At the HSE06 level, hexagonal Na3P (P63/mmc) shows a computed Eg^dir of 1.105 eV.
According to PBE, Nb2AlC MAX phase (P63/mmc) (+3.6% uniaxial strain along [0001], other dimensions held) has a D(E) averaged from about 0.2 eV below to about 0.2 eV above EF of 0.424 states/eV per atom, a ΔE vs. the undeformed cell of 15.99 meV per atom and an axial stress under uniaxial loading (tensile positive) of 9.585 GPa.
According to WC, the Y-Zn compound YZn (Pm-3m) (on the lattice of YCd) has a D(E) averaged from about 0.2 eV below to about 0.2 eV above EF of 1.133 states/eV per atom and a ⟨vF⟩ of 3.188 10⁵ m/s.
At the PBEsol level, AuGa2 (Fm-3m) shows an E_form of -0.25 eV/atom.
According to WC, rock-salt TiN (Fm-3m) (at 2.5 GPa) has a D(E) averaged from about 0.2 eV below to about 0.2 eV above EF of 0.401 states/eV per atom and a ⟨vF⟩ of 7.332 10⁵ m/s.
Measurements on SrPb3 (P4/mmm) find a volume of 30.84 Å³/atom (diffraction). According to SevenNet-0 (machine-learned potential), the Sr-Pb compound SrPb3 (Pm-3m) has a volume per atom of 32.0 Å3/atom.
In the lab, AlN (P63mc) shows a band gap of 6.2 eV (wurtzite, 298 K). At the revTPSS level, wurtzite AlN (P63mc) shows a computed Eg^dir of 4.109 eV.
According to PET-OMAD-S (machine-learned potential), AlBN2 (R3m) has a volume per atom of 8.2 Å3/atom.
At the r²SCAN level, titanium tantalum carbide (TiTaC2) (P4/mmm) (on the lattice of ZrTaC2) shows a computed Eg of 0.00 eV.
When ZnO (P63mc) is measured, the volume is 11.90 Å³/atom (298 K, diffraction). According to SevenNet-l3i5 (machine-learned potential), zinc oxide (ZnO) has a volume per atom of 12.4 Å3/atom.
At the PBE level, hcp Y (+0.5% biaxial strain in the (0001) plane) shows a D(E) averaged from about 0.2 eV below to about 0.2 eV above EF of 1.927 states/eV per atom and a ⟨vF⟩ of 2.638 10⁵ m/s.
Experimentally, BN (zincblende, F-43m) at ambient pressure has a band gap of 6.4 eV (300 K, indirect). According to GW (G0W0@PBE), c-BN (at 2 GPa) has a computed Eg of 6.13 eV.
According to PBEsol, AgZn (Fd-3m) has a D(E) averaged from about 0.2 eV below to about 0.2 eV above EF of 0.245 states/eV per atom, a ⟨vF⟩ of 14.16 10⁵ m/s, a C11 of 105.8 GPa, a C12 of 113.6 GPa and a C44 of 49.49 GPa.
When TaB2 (P6/mmm) is measured, the volume is 8.93 Å³/atom (diffraction). At the PBE level, AlB2-type TaB2 (P6/mmm) shows a volume per atom of 9.2 Å3/atom.
As measured, LiI (Fm-3m) has a = 6.012 Å (300 K) and a density of 4.061 g/cm³ (single crystal, 298 K). According to PBEsol, cubic LiI has an a-axis length of 5.902 Å, a ρ_calc of 4.323 g/cm^3, a mean nearest-neighbor separation of 2.951 Å, a minimum first-shell distance around I of 2.951 Å and a maximum first-shell bond length around iodine of 2.951 Å.
According to r2SCAN+SOC, β1-Cu3Al has a volume per atom of 12.1 Å3/atom.